DFT results

Ti2W2AlC3 [P3m1] (+1.5% biaxial strain in the (0001) plane, other dimensions held) was studied in SCAN, where its calculated band gap E_g equals 0.0 eV.
ferroelectric LiTaO3 [R3c] was studied in PBE0@PBE, where its calculated band gap E_g equals 6.3 eV. As measured, it has a band gap of 4.8 eV (powder, UV-vis diffuse reflectance).
Ti2Nb3Mo3 [Pmm2] (+2.4% biaxial strain in the (010) plane) was studied in rev-vdW-DF2, where its calculated band gap E_g equals 0.0 eV.
Within HSE06+D4, Mg6ZnO7 [R-3m] is found to have a calculated band gap E_g of 5.4 eV.
high cristobalite (silicon(IV) oxide) (at 1.5 GPa) was studied in GW (G₀W₀@PBE), where its calculated band gap E_g equals 8.5 eV. In the lab, SiO2 (phase not stated) at ambient pressure shows a band gap of 9.0 eV (indirect).
ordered GaP0.5As0.5 [P3m1] was studied in PBE0@PBE, where its calculated band gap E_g equals 2.3 eV. Measurements on GaP0.5As0.5 (alloy, F-43m) find a band gap of 2.0 eV (300 K).
Within SCAN, SnSi2O6 [C222] is found to have a calculated band gap E_g of 4.1 eV.
Within LAK, ordered Sc0.5Ga0.5N [P3m1] (at 3 GPa) is found to have a calculated band gap E_g of 2.9 eV.
Within HSE06@PBE, BN [F-43m] is found to have a calculated band gap E_g of 5.8 eV. Experimentally, it has a band gap of 6.4 eV (cubic).
Within r²SCAN, Mn2YNbO6 [Cc] is found to have a calculated band gap E_g of 1.4 eV.
ordered Sn0.0625Si0.25Ge0.6875 [Pm] (+1% biaxial strain in the (010) plane) was studied in HSE, where its calculated band gap E_g equals 0.6 eV.
ordered Cd0.5Zn0.5Te [P3m1] was studied in HSE06@PBE, where its calculated band gap E_g equals 1.3 eV.